First-principles data

As measured, FeTe (P63/mmc) has a volume of 17.67 Å³/atom (diffraction). We ran PET-OMat-S (machine-learned potential) on hexagonal FeTe (space group P63/mmc, #194) and found that its volume is 19.1 Å³/atom.
We ran SevenNet-0 (machine-learned potential) on Hf2ZrSiO8 (space group Pmmm, #47) and found that its volume is 11.8 Å³/atom.
When the (11-20) surface of Al2O3 (space group R3m) (6.0 Å film) is calculated with DFT-LDA, the ionization energy is 7.12 eV.
We ran revPBE on cadmium at the bismuth position (Cd(Bi)) in BiCu2Sb (space group P-6m2, #187) (25% Cd doping, -2% biaxial strain in the (0001) plane) and found that its density of states within about 0.4 eV of the Fermi level is 0.356 states/eV per atom.